KBS2 (potassium metathioborate) (R-3c), (10-11) surface plane, 10.7 Å film by HSE12s => theoretical band-gap energy 3.53 eV
YScIr6B (F-43m) by DFT-HSE06 => density of states within about 0.4 eV of the Fermi energy 0.338 states/eV per atom, Hill shear modulus 146.9 GPa, VRH Young's modulus 371.4 GPa, highest zone-center phonon frequency of the computed cell 651.7 cm-1, alloy formation enthalpy from the Fm-3m parent compounds Sc2Ir6B and Y2Ir6B 11.50 meV/atom, Hill-averaged Poisson ratio 0.264
RbH2SeI (Pmma), S substituting for I, 1 in 8 by DD-r2SCANH => theoretical maximum gap around the Fermi energy 3.561 eV, net spin magnetic moment per cell 1 μB, largest single-site spin moment (m_max) 0.221 μB
6R-TaS2 (R3m), Mo substituting for Ta (site 1 of 2), 1 in 8 by rVV10 => substitution energy E_sub 1.35 eV
Mg2In9Sn (P4/mmm), Ca substituting for Mg, 1 in 4 by DFT-HSE06 => substitution energy E_sub -1.02 eV
Ti3Fe4Ga (P4/mmm), neutral vacant Ti site (14-fold site), 32-atom cell, from the pure elements by DFT-r2SCAN (remark: doubtful: it includes the strain energy of another functional's geometry) => ΔEf 3.81 eV
ZrS2 (zirconium disulphide) (P21/m), (1 0 0) surface plane, 14.4 Å film by DFT-r2SCAN => surface energy per unit area 0.24 J m-2
Ba2PI (R-3m) by DFT-PBEsol => second-order elastic constant C13 20.03 GPa, second-order elastic constant C33 41.60 GPa, second-order elastic constant C44 18.04 GPa, Hill-averaged Poisson ratio 0.273, aggregate compressional wave velocity VP 3.256 km s⁻¹, transverse sound velocity vt of the polycrystalline aggregate 1.819 km s⁻¹
chalcopyrite zinc germanium diarsenide, substitutional W impurity at the Ge site, 1 in 10 by DFT-HSE06 => theoretical maximum gap around the Fermi energy 0.991 eV, theoretical occupied-unoccupied gap 0.991 eV, net spin magnetic moment per cell 2 μB, largest single-site spin moment (m_max) 1.257 μB; vs observed: undoped ZnGeAs2 (chalcopyrite, I-42d): band gap 1.15 eV (at Γ)
Hf5MoFe4 (P4/mmm) by PET-OMat-S (machine-learned potential) => Hill shear modulus 72.95 GPa, VRH Young's modulus 191.0 GPa, second-order elastic constant C11 298.0 GPa, second-order elastic constant C12 110.4 GPa, second-order elastic constant C13 96.79 GPa, second-order elastic constant C33 299.1 GPa
ilmenite-type ZnGeO3 (R-3), Pd substituting for Zn, 1 in 8 by DFT-r2SCAN => net spin magnetic moment per cell 2 μB, largest single-site spin moment (m_max) 1.350 μB
Sr2OsO6 (P-3), neutral vacant Sr site, 27-atom cell, from the pure elements by MS2 (remark: doubtful: it includes the strain energy of another functional's geometry) => ΔEf 7.31 eV
TiRuRhZn, slab model of the (110) surface, about 8 Å thick, with Ni for the outermost Rh by optB86b-vdW => workfunction 4.61 eV
Ba2MgS2I2 (I4/mmm), (1 0 0) surface plane, 9.9 Å film by WC (remark: doubtful: it includes the strain energy of another functional's geometry) => surface energy per unit area 0.48 J m-2
Sc2GeSb2Te7 (P-3m1), neutral O interstitial, 36-atom cell, from the pure elements by DFT-HSE06 (remark: doubtful: it includes the strain energy of another functional's geometry) => ΔEf -2.66 eV
Sb8Se3 (C2/m), substitutional S impurity at the Se site (3-fold site), 1 in 9 by rVV10 => density of states within about 0.4 eV of the Fermi energy 0.181 states/eV per atom
Ti2In (I4/mmm), substitutional Zr impurity at the Ti site, 1 in 18 by DFT-HSE06 (remark: doubtful: it relaxed to a cell whose proportions differ from the given one's by over 8%) => substitution energy E_sub -0.08 eV
BaSb2O6 (barium metaantimonate) (P-31m) by DFT-HSE06 => volume per atom 15.8 Å3/atom; vs observed: volume 15.59 Å³/atom (294 K, diffraction)
TiW7 (P-4m2) by DFT-HSE06 => density of states within about 0.4 eV of the Fermi energy 0.531 states/eV per atom
Ti5NbIr6 (Immm) by r2SCAN+SOC => density of states within about 0.4 eV of the Fermi energy 0.567 states/eV per atom
Fe5SbAs3 (Imm2) by DFT-PBEsol => density of states within about 0.4 eV of the Fermi energy 0.904 states/eV per atom, spin polarization P close to the Fermi level -27.05 %, largest single-site spin moment (m_max) 1.922 μB, alloy formation enthalpy from the Imm2 parent compounds Fe5Sb4 and Fe5As4 39.40 meV/atom
chalcopyrite copper indium ditelluride, substitutional Zr impurity at the In site, 1 in 10 by DFT-HSE06 (remark: doubtful) => substitution energy E_sub -0.03 eV
HfPt2S2Se4 (P3m1), neutral vacant S site (next to 3 Hf), 36-atom cell, from the pure elements by DFT (LDA) (remark: doubtful: it includes the strain energy of another functional's geometry) => ΔEf 4.43 eV
Pd2AuZn (P4/mmm) by DFT-PBEsol => density of states within about 0.4 eV of the Fermi energy 0.287 states/eV per atom